Calculations on TiMnCo<sub>4</sub> (F-43m, no. 216) (+3% biaxial strain in the (001) plane, other dimensions held) with AM05 yield a net spin moment of 1.4 Bohr magnetons per atom.

Calculations on Nb<sub>3</sub>Ru<sub>4</sub>In (R-3m, no. 166) (+1.5% biaxial strain in the (0001) plane) with rMS-RPBEl yield an electronic density of states near the Fermi level (within about 0.2 eV) of 1.099 states/eV per atom.

With MS0, we obtain for ordered Ga<sub>0.625</sub>Al<sub>0.375</sub>As (R3m, no. 160) (R3m order with 12% unlike pairs) (remark: doubtful: it includes the strain energy of another functional's geometry) an E<sub>form</sub> of -0.5 eV atom⁻¹.

With PBEsol, we obtain for ordered Hg<sub>0.5</sub>Zn<sub>0.5</sub>Se<sub>0.25</sub>Te<sub>0.75</sub> (P-4m2, no. 115) a lowest optical-branch frequency at the BZ center (negative for an imaginary mode) of 19.34 cm^-1, a 589 nm reflectivity of 35.46 %, a refractive index n (λ = 589 nm) of 3.438, a 589 nm extinction coefficient of 1.269, a refractive index n (λ = 193 nm) of 1.404 and a 193 nm extinction coefficient of 2.349.

With rVV10, we obtain for C<sub>6</sub>H<sub>9</sub>N<sub>3</sub>S<sub>2</sub> (P2<sub>1</sub>, no. 4) (+3% biaxial strain in the (001) plane) an electron effective mass m* of 2.12 m_e.

Calculations on C<sub>10</sub>H<sub>10</sub>Cl<sub>2</sub>HgN<sub>6</sub>O<sub>2</sub> (P-1, no. 2) (at 1.5 GPa) with r²SCAN+D3(BJ) yield an average volume per atom of 10 A^3/atom. Experiment gives C10H10Cl2HgN6O2 (P-1) at ambient pressure a volume of 11.54 Å³/atom (298 K, diffraction).

Calculations on ordered Mo<sub>0.5</sub>W<sub>0.5</sub>S<sub>1.75</sub>Te<sub>0.25</sub> (P3m1, no. 156) (+0.8% uniaxial strain along [11-20]) with HSE06+D3 yield a theoretical lowest direct bandgap of 1.520 eV, a directionally averaged hole effective mass (harmonic mean) of 1.206 m_e, a strain energy E<sub>s</sub> of 0.373 meV/atom and a uniaxial stress (tension positive) of 1.793 GPa.

Calculations on La<sub>3</sub>TaS<sub>7</sub> (Cmcm, no. 63) (+1% biaxial strain in the (001) plane) with PBEsol yield an average volume per atom of 23 A^3/atom.

Calculations on Fe<sub>5</sub>Ir (Amm2, no. 38) with PBEsol (remark: doubtful) yield an E<sub>form</sub> of 0.0 eV atom⁻¹.

With PBEsol, we obtain for Ca<sub>2</sub>HfFeO<sub>6</sub> (Fm-3m, no. 225) a lowest optical-branch frequency at the BZ center (negative for an imaginary mode) of -193.1 cm^-1.

Calculations on K2NiF4-type Ba<sub>2</sub>ZrO<sub>4</sub> (+2% uniaxial strain along [001]) with PBEsol yield an average volume per atom of 17 A^3/atom. Measurements on unstrained Ba2ZrO4 (I4/mmm) find a volume of 17.16 Å³/atom (diffraction).

With HSE06, we obtain for Y<sub>4</sub>Co<sub>2</sub>Sn<sub>5</sub> (C2/m, no. 12) (+0.5% biaxial strain in the (010) plane) an electronic density of states near the Fermi level (within about 0.4 eV) of 0.432 states/eV per atom, a strain energy E<sub>s</sub> of 0.568 meV/atom and an average in-plane stress (σ<sub>xx</sub> + σ<sub>yy</sub>)/2 (tensile > 0) of 0.737 GPa.

Calculations on B1 AmP with PBEsol (remark: without LO-TO splitting) yield an ω<sub>max</sub>(Γ) of 219 cm^-1.

With HSE06, we obtain for AlCo2 (Fd-3m) a net spin moment of 1.2 Bohr magnetons per atom.

Calculations on OsHBr2Cl4 (C2/m) (-2% biaxial strain in the (100) plane) with CHGNet 0.3.0+D3(BJ) (machine-learned potential) yield an average volume per atom of 24 A^3/atom.

With r2SCAN, we obtain for AlBNAs (P3m1) (on the lattice of AlBNP) an average distance from each atom to its closest neighbor of 1.852 Å and a mean first-shell distance at the As site of 2.109 Å.

With r2SCAN, we obtain for TlNO<sub>2</sub> (P3<sub>1</sub>21, no. 152) (+2.4% biaxial strain in the (0001) plane) a strain energy E<sub>s</sub> of 1.656 meV/atom and an average in-plane stress (σ<sub>xx</sub> + σ<sub>yy</sub>)/2 (tensile > 0) of 0.971 GPa.

With HSE06, we obtain for hexagonal La<sub>2</sub>O<sub>3</sub> (P-3m1, no. 164) a unit-cell edge length a of 3.919 Å, a c-axis lattice parameter of 6.139 Å, a ρ of 6.626 g/cm3, an average distance from each atom to its closest neighbor of 2.430 Å, a shortest O nearest-neighbour distance of 2.356 Å and a maximum first-shell bond length around oxygen of 2.725 Å. As measured, it has a = 3.938 Å and a density of 6.565 g/cm³ (hexagonal).

With r2SCAN, we obtain for BaLuAgS<sub>3</sub> (Cmcm, no. 63) (-0.5% biaxial strain in the (001) plane) a unit-cell edge length a of 4.059 Å, a cell parameter along the b axis of 13.62 Å, a c-axis lattice parameter of 10.25 Å, a ρ of 6.051 g/cm3, an average distance from each atom to its closest neighbor of 2.635 Å and a shortest Ag nearest-neighbour distance of 2.480 Å.

With HSE06, we obtain for LiAgScAlS<sub>4</sub> (I-4, no. 82) an elastic stiffness coefficient c<sub>33</sub> of 61.66 GPa, an elastic stiffness coefficient c<sub>44</sub> of 21.05 GPa, a Voigt-Reuss-Hill Poisson ratio ν<sub>VRH</sub> of 0.353, an isotropic aggregate V<sub>P</sub> of 4.898 km s⁻¹, a transverse elastic wave velocity in the polycrystal of 2.336 km s⁻¹ and an elastic-constant Debye temperature T<sub>D</sub> of 279.0 K.

With r²SCAN+D3(BJ), we obtain for C<sub>8</sub>H<sub>6</sub>N<sub>2</sub>O<sub>2</sub>Te<sub>4</sub> (P-1, no. 2) a unit-cell edge length a of 4.188 Å, a cell parameter along the b axis of 6.831 Å, a c-axis lattice parameter of 11.71 Å, a ρ of 3.475 g/cm3, an average distance from each atom to its closest neighbor of 1.364 Å and a shortest H nearest-neighbour distance of 1.086 Å.

With r2SCAN, we obtain for ordered Mg<sub>0.25</sub>Cd<sub>0.25</sub>Zn<sub>0.5</sub>O (R3m, no. 160) (+3% biaxial strain in the (11-20) plane) a relative change in the (11-20) interplanar spacing of -2.729 %.

With rev-vdW-DF2, we obtain for Mo<sub>2</sub>ZnC (R-3m, no. 166) an E<sub>form</sub> of 0.0 eV atom⁻¹.

With LDA, we obtain for V3NiN (Pm-3m) (on the lattice of V3PtN) a theoretical VBM–CBM gap of 0.0 eV.

With PBEsol, we obtain for Ag<sub>2</sub>Bi<sub>2</sub>ZrO<sub>4</sub>Se<sub>2</sub> (I4/mmm, no. 139) (+1.5% biaxial strain in the (001) plane, other dimensions held) a directionally averaged hole effective mass (harmonic mean) of 0.608 m_e, a median optical transition energy of 3.798 eV, a strain energy E<sub>s</sub> of 6.552 meV/atom and an average in-plane stress (σ<sub>xx</sub> + σ<sub>yy</sub>)/2 (tensile > 0) of 4.430 GPa.

Calculations on ordered Hf<sub>0.25</sub>Zr<sub>0.75</sub>O<sub>2</sub> (I-42m, no. 121) with PBEsol yield a median optical transition energy of 8.179 eV.

Calculations on K2SI3Br3 (Fmm2) with PBE0 yield a theoretical VBM–CBM gap of 1.9 eV.

Calculations on BaCa<sub>2</sub>Sn (Cmcm, no. 63) (+0.8% biaxial strain in the (001) plane) with AM05 yield an electronic density of states near the Fermi level (within about 0.2 eV) of 0.565 states/eV per atom, a strain energy E<sub>s</sub> of 0.481 meV/atom and an average in-plane stress (σ<sub>xx</sub> + σ<sub>yy</sub>)/2 (tensile > 0) of 0.311 GPa.

Calculations on Cs<sub>2</sub>Rb<sub>2</sub>HgSb<sub>2</sub> (R-3m, no. 166) with PET-MAD-S 1.6 (machine-learned potential) yield an E<sub>form</sub> of -0.6 eV atom⁻¹.

With HSE06, we obtain for In<sub>2</sub>AlPAs<sub>2</sub> (P3m1, no. 156) (at 1.5 GPa) a (V − V<sub>0</sub>)/V<sub>0</sub> of -2.139 %.

With r2SCAN, we obtain for Ba2MgZnN (P4/mmm) an average volume per atom of 28 A^3/atom.

With PBEsol, we obtain for rock-salt HgSe (Fm-3m) (started as rocksalt) an average volume per atom of 23 A^3/atom. Measurements on HgSe (F-43m) find a volume of 27.98 Å³/atom (diffraction).